Formula, Symmetry, Method, Remark, Result, experiment
rhombohedral IrFe3Si4, R3, DFT-r2SCAN, the magnetic order is undecided, maximum local magnetic moment 1.62 μ_B; spontaneous magnetization 0.00 T; absolute DOS spin polarization at E_F 0.00 %; energy advantage of parallel spin alignment over the best alternative arrangement -4 meV per magnetic atom, -
CsCl-type GaCo, -, DFT-r2SCAN, -, maximum local magnetic moment 0.72 μ_B; spontaneous magnetization 0.00 T; absolute DOS spin polarization at E_F 0.00 %; energy advantage of parallel spin alignment over the best alternative arrangement -39 meV per magnetic atom, -
rhombohedral Mn2La3Sb3O14, R-3m, DFT-HSE06, the magnetic order is undecided, maximum local magnetic moment 4.29 μ_B; spontaneous magnetization 0.00 T; energy advantage of parallel spin alignment over the best alternative arrangement -1 meV per magnetic atom, -
Sr7Mn4O15, P21/c, r2SCAN+U, -, maximum local magnetic moment 2.49 μ_B; spontaneous magnetization 0.00 T; energy advantage of parallel spin alignment over the best alternative arrangement -25 meV per magnetic atom, -
BaSrFe4O8, P-31m, r2SCAN+U, -, maximum local magnetic moment 3.65 μ_B; spontaneous magnetization 0.00 T; energy advantage of parallel spin alignment over the best alternative arrangement -322 meV per magnetic atom, -
pseudobrookite-type Ti2CoO5, -, DFT-HSE06, -, maximum local magnetic moment 2.56 μ_B; spontaneous magnetization 0.00 T; energy advantage of parallel spin alignment over the best alternative arrangement -12 meV per magnetic atom, -
orthorhombic Co6FeMn, Amm2, DFT-r2SCAN, -, maximum local magnetic moment 3.37 μ_B; spontaneous magnetization 2.27 T; absolute DOS spin polarization at E_F 59 %; energy advantage of parallel spin alignment over the best alternative arrangement 140 meV per magnetic atom, -
monoclinic WSn7Hg8Ag16Se8S24, Cm, r2SCAN+rVV10, the magnetic order is undecided, maximum local magnetic moment 0.23 μ_B; spontaneous magnetization 0.00 T; absolute DOS spin polarization at E_F 54 %; energy advantage of parallel spin alignment over the best alternative arrangement 0.0 meV per magnetic atom, -
monoclinic Ta2N3, P21/m, OFR2, the magnetic order is undecided, maximum local magnetic moment 0.06 μ_B; spontaneous magnetization 0.04 T; absolute DOS spin polarization at E_F 35 %; energy advantage of parallel spin alignment over the best alternative arrangement 2 meV per magnetic atom, -
hexagonal ZnGdGe, P63/mmc, r2SCAN+rVV10, -, maximum local magnetic moment 7.11 μ_B; spontaneous magnetization 0.00 T; absolute DOS spin polarization at E_F 0.00 %; energy advantage of parallel spin alignment over the best alternative arrangement -9 meV per magnetic atom, -
tetragonal V2MnK2O7, P-421m, r2SCAN+U, -, maximum local magnetic moment 4.01 μ_B; spontaneous magnetization 0.00 T; energy advantage of parallel spin alignment over the best alternative arrangement -1 meV per magnetic atom, -
hexagonal Ga3Sc10Sb3, P-62m, r2SCAN+rVV10, the magnetic order is undecided, maximum local magnetic moment 0.08 μ_B; spontaneous magnetization 0.02 T; absolute DOS spin polarization at E_F 9 %; energy advantage of parallel spin alignment over the best alternative arrangement 1 meV per magnetic atom, -
3R-NbSe2, -, r2SCAN+rVV10, the magnetic order is undecided, maximum local magnetic moment 0.54 μ_B; spontaneous magnetization 0.15 T; absolute DOS spin polarization at E_F 70 %; energy advantage of parallel spin alignment over the best alternative arrangement 1 meV per magnetic atom, -
HgCr2O4, Fd-3m, DFT-r2SCAN, the magnetic order is undecided, maximum local magnetic moment 2.47 μ_B; spontaneous magnetization 0.85 T; energy advantage of parallel spin alignment over the best alternative arrangement -1 meV per magnetic atom, "ordered moment 1.74 μB (for Cr, assuming a single magnetic phase, at a low temperature, by neutron diffraction, on a polycrystal)"
orthorhombic Mg2Sc, Cmcm, DFT-r2SCAN, the magnetic order is undecided, maximum local magnetic moment 0.12 μ_B; spontaneous magnetization 0.03 T; absolute DOS spin polarization at E_F 2 %; energy advantage of parallel spin alignment over the best alternative arrangement 1 meV per magnetic atom, -
LiV2N3, Cmcm, DFT-r2SCAN, the magnetic order is undecided, maximum local magnetic moment 0.41 μ_B; spontaneous magnetization 0.00 T; absolute DOS spin polarization at E_F 0.00 %; energy advantage of parallel spin alignment over the best alternative arrangement -3 meV per magnetic atom, -